Relaxed structures from a DFT study of Re on Zr's site in ZrSiO4 (I41/amd)

They can include metastable forms and reference structures, such as a clean host or a free molecule. Learned potentials proposed many of the starting structures, and made any amorphous part.

A periodic cell (O168ReSi42Zr41, charge -2, atomic moments summing to 1 μB), relaxed in r2SCAN:
252
Lattice="-13.2452 0 5.988 -6.6226 -13.2452 0 3.3113 3.3113 14.9701" pbc="T T T"
O -4.581 -8.276 0.384
Si -3.307 -4.958 0.747
O -6.62 -12.81 1.191
O -6.622 -10.37 1.177
Re -6.625 -8.278 1.366
O -9.932 -12.818 1.813
O -3.281 -6.164 1.83
O -3.307 -3.735 1.817
Si -6.621 -11.58 2.248
Si -6.62 -4.975 2.25
Zr -3.31 -1.654 2.243
O -5.399 -1.657 2.67
O -1.218 -1.651 2.671
O -8.121 -8.277 2.908
O -5.13 -8.277 2.91
O -12.037 -11.609 3.316
O -7.843 -11.585 3.325
O -7.842 -4.971 3.326
O -5.398 -4.971 3.327
Zr -9.94 -11.577 3.736
Si -6.626 -8.277 3.666
Zr -9.939 -4.979 3.74
Zr -3.302 -4.978 3.742
Si -6.621 -1.663 3.739
O -10.062 -9.521 4.197
O -10.062 -7.036 4.198
O -3.185 -7.035 4.2
O -9.936 -2.878 4.164
O -3.304 -2.876 4.166
O -3.312 -0.433 4.165
O -13.253 -9.498 4.808
O -6.624 -9.491 4.796
O -13.253 -7.054 4.809
O -6.623 -7.064 4.797
O -6.619 -2.881 4.813
O -6.626 -0.442 4.812
O 0.003 -0.429 4.813
Zr -13.249 -11.591 5.231
Zr -6.621 -11.564 5.227
Si -9.982 -8.278 5.231
Zr -13.249 -4.955 5.234
Zr -6.619 -4.99 5.229
Si -9.933 -1.658 5.234
Si -3.308 -1.654 5.234
O -17.768 -11.599 5.659
O -15.333 -11.594 5.66
O -11.164 -11.613 5.669
O -8.718 -11.582 5.658
O -8.717 -4.972 5.661
O -4.52 -4.971 5.663
O -11.163 -4.939 5.673
O -2.075 -4.94 5.674
O -15.355 -8.275 6.269
O -11.174 -8.278 6.34
O -8.736 -8.279 6.282
O -4.51 -8.278 6.285
O -11.148 -1.658 6.31
O -8.712 -1.662 6.306
O -4.528 -1.657 6.308
O -2.088 -1.652 6.306
Si -16.553 -11.596 6.733
Si -9.937 -11.591 6.729
Zr -13.262 -8.274 6.727
Zr -6.621 -8.276 6.68
Si -9.935 -4.963 6.733
Si -3.302 -4.963 6.737
Zr -6.621 -1.664 6.729
Zr -13.245 -1.626 6.725
O -6.622 -10.364 7.147
O -6.625 -6.191 7.146
O -13.245 -10.372 7.156
O -13.244 -6.177 7.159
O -6.624 -3.752 7.153
O -13.245 -3.734 7.158
O -6.625 0.431 7.158
O 0.003 0.442 7.154
O -16.528 -10.39 7.817
O -9.936 -10.373 7.802
O -9.935 -6.183 7.805
O -3.301 -6.185 7.804
O -9.925 -3.746 7.809
O -3.311 -3.742 7.807
O -9.93 0.425 7.802
O -3.306 0.435 7.8
Si -13.242 -11.592 8.227
Si -6.62 -11.582 8.222
Zr -16.507 -8.276 8.21
Zr -9.927 -8.278 8.219
Zr -3.309 -8.277 8.225
Si -13.238 -4.954 8.228
Si -6.623 -4.974 8.223
Zr -9.933 -1.654 8.231
Zr -3.309 -1.657 8.231
O -14.421 -8.277 8.636
O -7.841 -8.276 8.632
O -5.401 -8.279 8.633
O -1.213 -1.652 8.649
O -12 -8.277 8.669
O -12.02 -1.653 8.659
O -7.841 -1.662 8.651
O -5.404 -1.658 8.651
O -18.645 -11.585 9.313
O -14.453 -11.601 9.307
O -12.019 -11.589 9.296
O -12.015 -4.961 9.299
O -7.84 -4.972 9.297
O -5.401 -4.971 9.287
O -14.449 -4.948 9.31
O -1.217 1.659 9.293
O 1.222 1.663 9.293
Zr -16.55 -11.576 9.728
Si -13.222 -8.278 9.73
Si -6.621 -8.279 9.705
Zr -9.921 -4.968 9.727
Zr -3.31 -4.968 9.737
Si -6.623 -1.659 9.726
Si 0.005 -1.651 9.725
Si -13.242 -1.647 9.727
Zr -3.306 1.655 9.724
O -9.922 -9.5 10.15
O -3.311 -7.071 10.144
O -3.31 -2.86 10.146
O -3.31 -0.43 10.13
O -16.432 -9.52 10.188
O -9.922 -7.058 10.153
O -9.928 -2.876 10.155
O -9.924 -0.435 10.151
O -13.236 -9.498 10.802
O -6.635 -9.501 10.777
O -13.235 -7.057 10.802
O -6.624 -7.062 10.784
O -13.235 -2.868 10.8
O -6.625 -2.879 10.795
O -6.63 -0.436 10.791
O 0.015 -0.426 10.787
Si -16.511 -8.277 11.222
Si -9.922 -8.28 11.221
Si -3.309 -8.295 11.217
Zr -13.238 -4.962 11.223
Zr -6.594 -4.972 11.229
Si -9.925 -1.654 11.223
Si -3.31 -1.638 11.221
Zr -6.617 1.65 11.224
Zr 0.002 1.66 11.221
O -17.769 -11.588 11.647
O -11.142 -4.967 11.645
O -4.529 -4.965 11.605
O -2.1 -4.966 11.605
O -4.526 1.646 11.646
O -2.091 1.645 11.645
O 2.094 1.668 11.646
O -15.324 -11.615 11.657
O -8.701 -4.968 11.651
O -15.316 -8.278 12.329
O -11.144 -8.282 12.291
O -8.704 -8.278 12.293
O -4.546 -8.338 12.261
O -11.147 -1.652 12.293
O -8.707 -1.661 12.297
O -4.546 -1.598 12.265
O -2.074 -1.595 12.266
Zr -13.237 -8.277 12.728
Zr -6.604 -8.272 12.714
Si -9.922 -4.97 12.719
Si -3.314 -4.966 12.722
Zr -6.605 -1.666 12.723
Zr -0.014 -1.66 12.723
Zr -13.241 -1.648 12.717
Si -9.927 1.65 12.718
Si -3.308 1.633 12.725
O -13.237 -10.371 13.147
O -6.63 -10.369 13.138
O -13.231 -6.181 13.143
O -6.577 -6.184 13.146
O -6.578 -3.753 13.149
O -13.228 -3.742 13.142
O -6.623 0.435 13.142
O 0.009 0.44 13.141
O -3.313 -6.295 13.598
O -3.312 -3.638 13.6
O -16.549 -10.374 13.786
O -9.932 -10.378 13.784
O -9.936 -6.192 13.787
O -9.936 -3.748 13.787
O -9.935 0.432 13.793
O -3.31 0.425 13.804
Zr -9.925 -8.289 14.214
Zr -3.311 -8.195 14.215
Si -13.234 -4.962 14.216
Si -6.537 -4.969 14.244
Zr -9.928 -1.658 14.217
Zr -3.309 -1.739 14.218
Si -6.62 1.652 14.217
Si 0.001 1.658 14.213
O -14.455 -8.277 14.649
O -12.019 -8.276 14.639
O -7.844 -8.283 14.639
O -5.41 -8.287 14.637
O -12.022 -1.653 14.637
O -7.845 -1.652 14.642
O -5.411 -1.647 14.639
O -1.21 -1.644 14.642
O -7.834 -4.969 15.247
O -14.461 -4.961 15.275
O -12.018 -4.965 15.287
O -7.842 1.654 15.286
O -5.403 1.654 15.29
O -1.217 1.658 15.287
O 1.219 1.659 15.288
O -5.362 -4.968 15.35
Si -13.235 -8.277 15.718
Si -6.624 -8.284 15.713
Zr -9.928 -4.972 15.707
Si -6.624 -1.648 15.716
Zr -3.309 1.627 15.708
Zr -9.932 1.659 15.713
O -16.554 -9.504 16.115
O -9.937 -9.508 16.135
O -9.937 -7.066 16.137
O -9.937 -2.873 16.137
O -3.31 -2.874 16.149
O -9.938 -0.435 16.139
O -3.309 -0.436 16.161
O -13.225 -9.502 16.782
O -13.236 -7.057 16.787
O -6.65 -7.079 16.796
O -13.242 -2.871 16.783
O -6.651 -2.854 16.798
O -6.623 -0.424 16.784
Si -9.941 -8.289 17.208
Zr -13.275 -4.965 17.22
Zr -6.679 -4.967 17.19
Si -9.941 -1.654 17.212
Zr -6.62 1.657 17.215
O -11.189 -4.965 17.645
O -8.766 -4.967 17.614
O -8.715 1.665 17.637
O -4.53 1.651 17.639
O -15.319 -8.336 18.251
O -11.16 -8.279 18.281
O -11.163 -1.658 18.28
O -8.725 -1.639 18.288
Zr -13.26 -8.27 18.712
Si -9.967 -4.964 18.708
Si -9.934 1.678 18.714
O -13.299 -6.182 19.142
O -13.3 -3.748 19.14
O -6.615 2.873 19.133
O -9.939 0.446 19.777
O -9.932 2.888 19.793
Si -13.34 -4.964 20.235
O -12.021 -1.648 20.63

A periodic cell (O168ReSi42Zr41, atomic moments summing to 2.9 μB), relaxed in r2SCAN with forces of up to 0.11 eV/Å left:
252
Lattice="-13.2452 0 5.988 -6.6226 -13.2452 0 3.3113 3.3113 14.9701" pbc="T T T"
O -4.622 -8.278 0.345
Si -3.314 -4.97 0.746
O -6.62 -12.767 1.174
O -6.621 -10.315 1.184
O -9.93 -12.806 1.824
O -3.32 -6.191 1.821
O -3.311 -3.752 1.822
Si -6.621 -11.559 2.25
Si -6.62 -4.999 2.249
Zr -3.309 -1.656 2.242
O -7.841 -8.28 2.726
O -5.405 -8.279 2.726
O -5.4 -1.666 2.667
O -1.216 -1.643 2.668
O -12.024 -11.587 3.316
O -7.839 -11.564 3.324
O -7.838 -4.992 3.324
O -5.401 -4.992 3.324
Zr -9.934 -11.59 3.742
Zr -9.933 -4.964 3.744
Zr -3.305 -4.965 3.743
Si -6.62 -1.658 3.739
Si -6.623 -8.279 3.83
O -9.934 -9.493 4.166
O -9.935 -7.062 4.166
O -3.31 -7.062 4.166
O -9.93 -2.877 4.168
O -3.307 -2.875 4.165
O -3.309 -0.435 4.166
O -13.258 -9.492 4.815
O -13.258 -7.06 4.815
O -6.62 -2.875 4.814
O -6.62 -0.437 4.809
O 0.003 -0.436 4.815
O -6.624 -9.508 4.855
O -6.624 -7.05 4.854
Zr -13.249 -11.589 5.236
Si -9.94 -8.277 5.246
Zr -13.248 -4.956 5.241
Si -9.93 -1.654 5.238
Si -3.307 -1.655 5.238
Zr -6.621 -11.606 5.253
Zr -6.62 -4.951 5.252
O -17.775 -11.59 5.659
O -15.337 -11.585 5.665
O -11.155 -11.582 5.66
O -8.715 -11.589 5.664
O -11.153 -4.968 5.664
O -8.714 -4.966 5.666
O -4.526 -4.965 5.665
O -2.086 -4.969 5.661
O -15.401 -8.276 6.313
O -11.164 -8.276 6.312
O -8.716 -8.277 6.315
O -4.531 -8.28 6.315
O -11.148 -1.651 6.311
O -8.71 -1.654 6.311
O -4.528 -1.656 6.309
O -2.086 -1.655 6.308
Si -16.56 -11.587 6.734
Si -9.936 -11.586 6.735
Zr -13.259 -8.272 6.723
Si -9.935 -4.966 6.738
Si -3.304 -4.967 6.738
Zr -13.241 -1.628 6.732
Zr -6.619 -1.648 6.739
Zr -6.622 -8.278 6.778
O -13.252 -10.361 7.157
O -6.623 -10.376 7.175
O -13.25 -6.182 7.159
O -6.622 -6.18 7.172
O -13.242 -3.736 7.159
O -6.622 -3.742 7.161
O -6.621 0.443 7.156
O 0.004 0.431 7.164
O -16.567 -10.365 7.808
O -9.933 -10.366 7.808
O -9.932 -6.185 7.811
O -3.307 -6.191 7.805
O -9.933 -3.745 7.809
O -3.303 -3.745 7.804
O -9.934 0.442 7.811
O -3.312 0.438 7.803
Si -13.246 -11.582 8.229
Zr -16.522 -8.278 8.233
Zr -9.941 -8.276 8.238
Zr -3.302 -8.28 8.238
Si -13.241 -4.958 8.229
Si -6.621 -4.958 8.24
Zr -9.93 -1.654 8.232
Zr -3.307 -1.655 8.233
Si 0.002 1.647 8.242
O -12.028 -8.276 8.649
O -14.461 -8.277 8.65
O -7.84 -8.276 8.667
O -5.405 -8.28 8.666
O -7.84 -1.653 8.657
O -5.403 -1.653 8.656
O -1.21 -1.658 8.655
O -12.023 -1.642 8.655
O -18.648 -11.564 9.313
O -14.466 -11.58 9.301
O -12.027 -11.582 9.302
O -14.462 -4.967 9.302
O -12.022 -4.965 9.305
O -7.84 -4.96 9.309
O -5.398 -4.96 9.303
O -1.219 1.647 9.31
O 1.224 1.647 9.31
Zr -16.553 -11.592 9.731
Zr -9.933 -11.588 9.73
Si -13.239 -8.278 9.728
Si -6.622 -8.279 9.745
Zr -9.925 -4.965 9.736
Zr -3.305 -4.967 9.732
Si -13.242 -1.653 9.727
Si -6.621 -1.653 9.731
Si 0.008 -1.658 9.731
O -3.307 -7.07 10.149
O -3.306 -2.866 10.148
O -3.31 -0.429 10.135
O -16.557 -9.495 10.153
O -9.932 -9.496 10.155
O -9.931 -7.058 10.158
O -9.931 -2.873 10.154
O -9.931 -0.435 10.158
O -13.244 -9.497 10.799
O -6.629 -9.504 10.806
O -13.244 -7.058 10.798
O -6.621 -7.059 10.812
O -13.241 -2.874 10.798
O -6.621 -2.871 10.806
O -6.629 -0.429 10.797
O 0.014 -0.436 10.8
Si -16.554 -8.279 11.232
Si -9.927 -8.278 11.23
Si -3.308 -8.294 11.217
Zr -13.236 -4.968 11.224
Zr -6.599 -4.964 11.233
Si -9.927 -1.656 11.23
Si -3.308 -1.642 11.216
Zr -6.618 1.654 11.226
Zr 0.003 1.652 11.232
O -15.335 -11.589 11.649
O -4.521 -4.967 11.62
O -2.091 -4.968 11.618
O -17.775 -11.595 11.654
O -11.141 -4.967 11.656
O -8.698 -4.967 11.657
O -2.091 1.65 11.652
O -4.529 1.651 11.652
O 2.097 1.658 11.652
O -15.333 -8.28 12.3
O -11.148 -8.279 12.302
O -8.709 -8.279 12.304
O -4.536 -8.325 12.277
O -11.148 -1.658 12.301
O -8.709 -1.659 12.303
O -4.536 -1.611 12.276
O -2.08 -1.611 12.275
Zr -13.237 -8.28 12.724
Zr -6.613 -8.277 12.73
Si -9.916 -4.971 12.725
Si -3.306 -4.968 12.721
Zr -13.239 -1.662 12.727
Zr -6.613 -1.658 12.724
Zr -0.003 -1.66 12.722
Si -3.309 1.645 12.727
Si -9.93 1.652 12.725
O -13.241 -10.371 13.149
O -13.234 -6.189 13.142
O -13.234 -3.75 13.143
O -6.625 0.435 13.146
O -6.625 -10.372 13.152
O -6.573 -6.185 13.162
O -6.573 -3.749 13.16
O 0.008 0.434 13.15
O -3.307 -6.264 13.663
O -3.307 -3.671 13.663
O -16.554 -10.373 13.793
O -9.931 -10.378 13.799
O -9.915 -6.188 13.802
O -9.915 -3.754 13.803
O -9.927 0.432 13.797
O -3.309 0.43 13.802
Zr -9.925 -8.289 14.222
Zr -3.308 -8.235 14.192
Si -13.232 -4.971 14.217
Si -6.534 -4.967 14.238
Zr -9.924 -1.659 14.222
Zr -3.308 -1.7 14.191
Si -6.62 1.652 14.22
Si 0.003 1.653 14.222
O -14.455 -8.28 14.642
O -12.017 -8.277 14.644
O -5.397 -8.278 14.646
O -12.017 -1.663 14.645
O -7.836 -1.661 14.65
O -5.397 -1.657 14.644
O -1.219 -1.657 14.642
O -7.836 -8.276 14.651
O -14.453 -4.969 15.284
O -12.01 -4.97 15.285
O -7.778 -4.968 15.3
O -5.309 -4.966 15.319
O -5.401 1.647 15.293
O -1.216 1.65 15.296
O -7.839 1.651 15.293
O 1.222 1.658 15.297
Si -13.237 -8.28 15.717
Si -6.614 -8.276 15.719
Zr -9.926 -4.973 15.709
Si -6.613 -1.66 15.718
Zr -3.31 1.628 15.713
Zr -9.932 1.651 15.719
Re -3.311 -4.968 16.047
O -16.551 -9.508 16.125
O -9.931 -9.509 16.143
O -9.926 -7.063 16.141
O -9.924 -2.884 16.144
O -3.308 -0.479 16.143
O -9.929 -0.443 16.143
O -3.31 -2.932 16.155
O -13.231 -9.503 16.783
O -13.238 -7.062 16.79
O -6.611 -7.054 16.793
O -13.237 -2.878 16.791
O -6.609 -2.882 16.792
O -6.618 -0.442 16.794
Si -9.933 -8.286 17.212
Zr -13.258 -4.969 17.213
Zr -6.66 -4.967 17.216
Si -9.932 -1.662 17.216
Zr -6.62 1.656 17.213
O -11.162 -4.968 17.634
O -8.724 -4.968 17.639
O -4.526 1.641 17.635
O -8.71 1.655 17.64
O -15.325 -8.324 18.263
O -11.151 -8.279 18.287
O -11.15 -1.66 18.289
O -8.712 -1.662 18.289
Zr -13.25 -8.278 18.709
Si -9.953 -4.965 18.709
Si -9.93 1.665 18.715
O -13.288 -6.186 19.143
O -13.289 -3.75 19.143
O -6.613 2.873 19.132
O -9.931 0.441 19.785
O -9.93 2.879 19.791
Si -13.333 -4.967 20.22
O -12.025 -1.659 20.636

A periodic cell (O168ReSi42Zr41, charge +2, atomic moments summing to 1 μB), relaxed in r2SCAN with forces of up to 0.12 eV/Å left:
252
Lattice="-13.2452 0 5.988 -6.6226 -13.2452 0 3.3113 3.3113 14.9701" pbc="T T T"
O -4.651 -8.278 0.311
Si -3.315 -4.971 0.747
O -6.623 -12.719 1.153
O -6.622 -10.249 1.185
O -9.936 -12.802 1.825
O -3.326 -6.2 1.811
O -3.309 -3.754 1.823
Zr -3.31 -1.655 2.241
Si -6.622 -11.524 2.252
Si -6.623 -5.031 2.251
O -7.774 -8.278 2.521
O -5.474 -8.278 2.52
O -5.408 -1.676 2.662
O -1.215 -1.636 2.662
O -12.025 -11.579 3.319
O -7.846 -11.549 3.305
O -7.846 -5.007 3.305
O -5.399 -5.006 3.305
Zr -9.939 -11.597 3.743
Si -6.624 -8.278 3.713
Zr -9.939 -4.958 3.741
Zr -3.303 -4.959 3.74
Si -6.624 -1.666 3.741
O -9.899 -9.485 4.149
O -9.899 -7.07 4.149
O -3.349 -7.07 4.148
O -9.932 -2.874 4.168
O -3.311 -2.873 4.162
O -3.312 -0.437 4.163
O -13.269 -9.497 4.82
O -6.623 -9.496 4.76
O -13.269 -7.065 4.82
O -6.624 -7.059 4.76
O -6.624 -2.887 4.811
O -6.623 -0.444 4.81
O 0.001 -0.423 4.809
Zr -13.247 -11.597 5.242
Zr -6.621 -11.599 5.239
Si -9.925 -8.277 5.241
Zr -13.246 -4.966 5.241
Zr -6.622 -4.958 5.238
Si -9.935 -1.654 5.241
Si -3.311 -1.655 5.239
O -17.79 -11.575 5.672
O -15.345 -11.591 5.659
O -11.151 -11.58 5.659
O -8.714 -11.587 5.657
O -11.151 -4.978 5.659
O -8.712 -4.97 5.657
O -4.531 -4.969 5.656
O -2.093 -4.975 5.656
O -15.426 -8.277 6.331
O -11.157 -8.278 6.296
O -8.704 -8.276 6.307
O -4.545 -8.278 6.306
O -8.715 -1.655 6.313
O -4.532 -1.658 6.311
O -2.092 -1.654 6.311
O -11.159 -1.645 6.311
Si -16.56 -11.585 6.736
Si -9.932 -11.587 6.736
Zr -13.245 -8.278 6.724
Zr -6.623 -8.278 6.744
Si -9.932 -4.969 6.734
Si -3.31 -4.968 6.731
Zr -13.244 -1.657 6.75
Zr -6.623 -1.654 6.742
O -6.622 -10.366 7.146
O -6.613 -6.188 7.148
O -13.254 -10.364 7.158
O -13.254 -6.187 7.156
O -6.614 -3.752 7.161
O -13.245 -3.743 7.161
O -6.621 0.44 7.157
O 0.001 0.442 7.159
O -16.57 -10.355 7.799
O -9.93 -10.366 7.806
O -9.929 -6.189 7.806
O -3.313 -6.186 7.808
O -3.31 -3.752 7.808
O -9.934 -3.747 7.804
O -9.934 0.445 7.813
O -3.31 0.438 7.809
Si -13.245 -11.586 8.232
Si -6.622 -11.583 8.231
Zr -16.502 -8.279 8.248
Zr -9.932 -8.278 8.236
Zr -3.308 -8.279 8.233
Si -13.244 -4.967 8.232
Si -6.617 -4.972 8.233
Zr -9.929 -1.655 8.232
Zr -3.31 -1.653 8.231
O -12.025 -8.275 8.643
O -12.03 -1.635 8.648
O -14.455 -8.275 8.656
O -7.836 -8.276 8.658
O -5.401 -8.274 8.658
O -7.839 -1.654 8.66
O -5.399 -1.659 8.659
O -1.221 -1.659 8.659
O -14.466 -11.581 9.303
O -12.026 -11.587 9.305
O -18.644 -11.548 9.294
O -14.466 -4.973 9.303
O -12.026 -4.967 9.305
O -7.837 -4.975 9.304
O -5.4 -4.975 9.317
O -1.219 1.666 9.305
O 1.22 1.664 9.304
Zr -16.548 -11.598 9.73
Zr -9.935 -11.588 9.729
Si -13.228 -8.275 9.732
Si -6.618 -8.276 9.735
Zr -9.935 -4.967 9.725
Zr -3.31 -4.966 9.721
Si -6.619 -1.656 9.732
Si -0.001 -1.657 9.732
Si -13.243 -1.647 9.73
O -16.592 -9.485 10.136
O -9.935 -9.495 10.154
O -9.933 -7.058 10.154
O -3.311 -7.044 10.161
O -9.935 -2.875 10.151
O -3.312 -2.891 10.161
O -9.938 -0.436 10.155
O -3.31 -0.441 10.165
O -13.24 -9.495 10.801
O -6.612 -9.493 10.811
O -13.24 -7.055 10.802
O -6.618 -7.056 10.811
O -13.245 -2.867 10.8
O -6.618 -2.877 10.807
O -6.614 -0.438 10.808
O -0.008 -0.439 10.808
Zr -13.242 -11.587 11.227
Si -16.568 -8.278 11.228
Si -9.934 -8.276 11.228
Si -3.311 -8.266 11.227
Zr -13.239 -4.963 11.228
Zr -6.633 -4.966 11.229
Si -9.936 -1.658 11.227
Si -3.311 -1.668 11.224
Zr 0 1.656 11.225
O -17.776 -11.584 11.647
O -15.338 -11.58 11.648
O -11.145 -4.965 11.656
O -8.702 -4.965 11.655
O -4.531 -4.967 11.706
O -2.094 -4.967 11.707
O -4.529 1.659 11.654
O -2.089 1.661 11.654
O 2.09 1.652 11.653
O -15.344 -8.276 12.29
O -11.151 -8.274 12.306
O -8.714 -8.275 12.302
O -4.519 -8.241 12.32
O -11.153 -1.658 12.303
O -8.714 -1.659 12.299
O -4.519 -1.692 12.318
O -2.103 -1.693 12.318
Si -16.556 -11.585 12.724
Zr -13.243 -8.278 12.725
Zr -6.631 -8.285 12.728
Si -9.924 -4.965 12.725
Zr -13.244 -1.654 12.729
Zr -6.631 -1.648 12.725
Zr 0.009 -1.648 12.725
Si -3.309 1.671 12.723
Si -3.313 -4.967 12.754
O -13.244 -10.37 13.15
O -6.615 -10.369 13.154
O -13.251 -6.186 13.151
O -6.583 -6.19 13.162
O -13.251 -3.746 13.15
O -6.583 -3.743 13.161
O -6.614 0.435 13.152
O -0.007 0.434 13.154
O -16.559 -10.366 13.799
O -9.93 -10.369 13.809
O -9.911 -6.18 13.806
O -9.912 -3.751 13.806
O -9.931 0.44 13.797
O -3.31 0.445 13.799
O -3.312 -6.115 13.947
O -3.312 -3.818 13.947
Zr -9.934 -8.278 14.224
Zr -3.311 -8.332 14.208
Si -13.246 -4.966 14.223
Si -6.559 -4.966 14.216
Zr -9.934 -1.651 14.223
Zr -3.312 -1.601 14.205
Si -6.62 1.656 14.223
Si 0 1.655 14.225
O -14.467 -8.274 14.646
O -7.834 -8.277 14.643
O -12.024 -1.658 14.65
O -7.834 -1.657 14.642
O -12.024 -8.274 14.651
O -5.389 -8.263 14.656
O -5.388 -1.67 14.655
O -1.234 -1.67 14.655
O -14.461 -4.967 15.31
O -12.021 -4.967 15.293
O -7.754 -4.968 15.316
O -5.284 -4.967 15.283
O -5.398 1.648 15.296
O -1.221 1.648 15.298
O -7.839 1.656 15.298
O 1.222 1.663 15.297
Si -13.247 -8.276 15.72
Si -6.619 -8.274 15.719
Zr -9.936 -4.966 15.703
Re -3.312 -4.966 15.719
Si -6.619 -1.661 15.718
Zr -9.933 1.654 15.718
Zr -3.311 1.658 15.731
O -9.931 -9.502 16.147
O -9.925 -7.056 16.142
O -9.925 -2.884 16.143
O -3.312 -0.524 16.123
O -9.931 -0.44 16.142
O -16.555 -9.491 16.154
O -3.311 -2.996 16.156
O -13.253 -9.495 16.796
O -13.25 -7.057 16.797
O -6.609 -7.044 16.783
O -13.248 -2.877 16.797
O -6.608 -2.891 16.782
O -6.623 -0.446 16.796
Si -9.932 -8.277 17.215
Zr -13.239 -4.967 17.218
Zr -6.679 -4.967 17.232
Si -9.932 -1.661 17.213
Zr -6.626 1.654 17.212
O -11.166 -4.969 17.636
O -8.731 -4.969 17.644
O -4.528 1.636 17.633
O -8.715 1.652 17.643
O -11.152 -8.276 18.288
O -15.348 -8.242 18.307
O -11.151 -1.661 18.288
O -8.713 -1.669 18.289
Zr -13.236 -8.284 18.713
Si -9.958 -4.97 18.716
Si -9.936 1.641 18.711
O -13.285 -6.19 19.148
O -13.285 -3.743 19.148
O -6.628 2.876 19.136
O -9.935 0.434 19.794
O -9.935 2.867 19.787
Si -13.31 -4.966 20.203
O -12.033 -1.657 20.629

A periodic cell (O64ReSi16Zr15, atomic moments summing to 2.9 μB), relaxed in r2SCAN with forces of up to 0.20 eV/Å left:
96
Lattice="6.6226 -6.6226 5.988 6.6226 6.6226 5.988 -6.6226 -6.6226 5.988" pbc="T T T"
O -1.21 -1.677 2.67
O 1.236 -1.677 2.686
Si 0.009 -1.68 3.745
Zr 3.327 1.63 3.748
O 3.379 -2.896 4.191
O 3.403 -0.463 4.194
O 0.004 -2.906 4.804
O 0.005 -0.46 4.819
Zr 0.007 -4.999 5.233
Si 3.426 -1.682 5.282
O -4.534 -4.967 5.669
O -2.088 -4.994 5.662
O 2.1 -4.98 5.66
O 4.54 -4.994 5.669
O 2.097 1.625 5.665
O 4.533 1.65 5.661
O 2.157 -1.676 6.306
O 4.632 -1.698 6.404
Si -3.309 -4.984 6.739
Si 3.317 -4.988 6.742
Re 6.728 -1.777 6.736
Zr 0.027 -1.679 6.726
Si 3.318 1.633 6.739
Zr 6.628 4.925 6.752
O 0.005 -3.758 7.134
O 6.652 -3.761 7.117
O 6.649 0.325 7.074
O 0.007 -6.202 7.179
O 6.623 -6.19 7.154
O 6.624 2.797 7.172
O -3.304 -6.206 7.815
O 3.314 -6.212 7.812
O -3.321 -3.761 7.809
O 3.321 -3.771 7.815
O 3.301 0.417 7.816
O 3.325 2.854 7.813
Zr -3.294 -8.299 8.248
Zr 3.313 -8.303 8.236
Si 0.005 -4.96 8.228
Si 6.633 -4.974 8.229
Si 6.633 1.529 8.197
Zr 3.304 -1.68 8.264
O -1.21 -8.327 8.626
O 1.23 -8.35 8.649
O 1.199 -1.677 8.642
O 7.734 -1.636 8.602
O -1.228 -1.675 8.664
O 5.249 -1.685 8.876
O 5.411 -4.956 9.297
O 7.854 -4.982 9.297
O -1.229 -4.903 9.281
O 1.235 -4.914 9.282
O 5.416 1.548 9.286
O 7.848 1.579 9.285
Si 0.001 -8.247 9.705
Zr 3.305 -4.976 9.733
Si -0.003 -1.669 9.733
Zr 3.323 1.624 9.728
Zr 9.932 1.642 9.733
Si 6.572 -1.672 9.759
O 3.315 -9.525 10.167
O 3.287 -7.083 10.168
O 3.231 -2.908 10.187
O 9.899 -2.886 10.15
O 9.922 -0.458 10.156
O 3.219 -0.441 10.189
O 0.015 -6.938 10.611
O 0.007 -2.874 10.821
O 6.682 -2.9 10.818
O 6.67 -0.461 10.837
O 0.008 -0.446 10.804
O -0.038 -9.417 10.851
Zr 0.004 -11.618 11.209
Si 3.306 -8.305 11.236
Zr 0.008 -4.981 11.206
Zr 6.632 -4.983 11.226
Si 3.286 -1.676 11.239
Si 9.934 -1.675 11.236
O 2.101 -4.994 11.654
O 4.542 -4.985 11.654
O 2.091 -8.329 12.346
O 4.521 -8.294 12.312
O 2.089 -1.677 12.338
O 4.532 -1.676 12.281
O 8.728 -1.674 12.318
O 11.166 -1.679 12.294
Si 3.319 -4.989 12.726
Zr 6.633 -1.678 12.726
O 6.623 -3.776 13.138
O 6.633 -6.213 13.156
O 3.322 -6.213 13.797
O 3.315 -3.771 13.806
Zr 3.321 -8.298 14.244
Si 6.626 -4.984 14.218
O 5.409 -4.979 15.297
O 7.839 -4.951 15.301
